First-principles data

Task: estimate the HSE06@PBE result for BaZrO3 [P4mm, No. 99] (at the lattice parameters of PbZrO3).
Answer: calculated band gap 4.97 eV
When unstrained BaZrO3 (Pm-3m) is measured, the band gap is 5.02 eV (powder, diffuse reflectance).

Q: What does HSE06@PBE give for 10H-SiC [P3m1] (+2% uniaxial strain along [0001])?
A: The calculated band gap is 2.87 eV.
When unstrained SiC (phase not stated) is measured, the band gap is 3.05 eV (one of several polytypes).

Q: What does DFT-PBEsol give for GeNiSi [F-43m, No. 216]?
A: The calculated band gap is 0.00 eV.

Q: What does DFT (LDA) give for ordered Hf0.5Zr0.5O2 [Cmmm, No. 65] (under an applied pressure of 4 GPa)?
A: The calculated band gap is 3.72 eV.